zinc-blende GaAs in F-43m; HSEsol (remark: without LO-TO splitting); highest optical phonon frequency at Γ 275 1/cm; vs experiment: highest zone-centre phonon 269 cm⁻¹ (far-infrared ellipsometry)
half-Heusler LiBeAs; r2SCANh (remark: without LO-TO splitting); highest optical phonon frequency at Γ 439 1/cm
cubic MgSc₂O₄ in Fd-3m; r²SCAN (remark: without LO-TO splitting); highest optical phonon frequency at Γ 629 1/cm
orthorhombic AgInSeS in I2₁2₁2₁; r2SCAN+rVV10 (remark: without LO-TO splitting); highest optical phonon frequency at Γ 314 1/cm